DFT results

formula, space group, system, measured, functional, result
Mg2NbPd3, P4/mmm, -, -, PBEsol, N(E) within ~0.2 eV of EF 0.417 states/eV per atom; Hill-averaged shear modulus GH 59.50 GPa; Young's modulus E in the Hill approximation 155.1 GPa; elastic modulus C11 223.1 GPa; elastic modulus C12 71.37 GPa; elastic modulus C13 110.1 GPa
ordered Ba0.5Sr0.5Te, R3m, -, -, HSE06, calculated energy band gap 2.46 eV
Y2Ag4GaSi3, Amm2, -, -, HSEsol, calculated energy band gap 0.00 eV
CoPdGe2Si2, R-3m, -, -, r2SCAN, mass per unit volume 6.697 g/cm3; average nearest-neighbor distance ⟨dNN⟩ 2.369 angstrom; lattice parameter along the a axis 3.856 angstrom; c lattice constant 21.19 angstrom; average distance from the Pd site to its 8 nearest neighbors 2.594 angstrom
Mg2Sc2Au2AgZn, P-4m2, -, -, r2SCAN+SOC, N(E) within ~0.2 eV of EF 0.509 states/eV per atom
BiSbTe3, Pmn2_1, -, -, r2SCAN+D3(BJ), ΔHf -0.15 eV/atom
GaAl2N3, I-4m2, at p = 1.5 GPa, "GaAl2N3 (alloy, P63mc): band gap 4.87 eV (film, optical transmittance and reflectance)", HSE06, calculated energy band gap 4.49 eV
Sc2SbSe, R3m, -, -, PBEsol, θD from elastic constants 323.3 K
PtNiS4, C2/m, -, -, SCAN+rVV10, N(E) within ~0.2 eV of EF 0.261 states/eV per atom
HgCdSe2, Cm, at 4 GPa, -, PBEsol, lowest zone-center optical phonon frequency (negative if imaginary) 10.83 cm-1
Ge3Se4O2, P1, -2.4% biaxial strain in the (010) plane, -, DD-r2SCANH, calculated smallest direct gap 2.754 eV
Sc4AuCu3, P4/mmm, on the lattice of Sc4AuZn3, -, HSE06, N(E) within ~0.2 eV of EF 0.591 states/eV per atom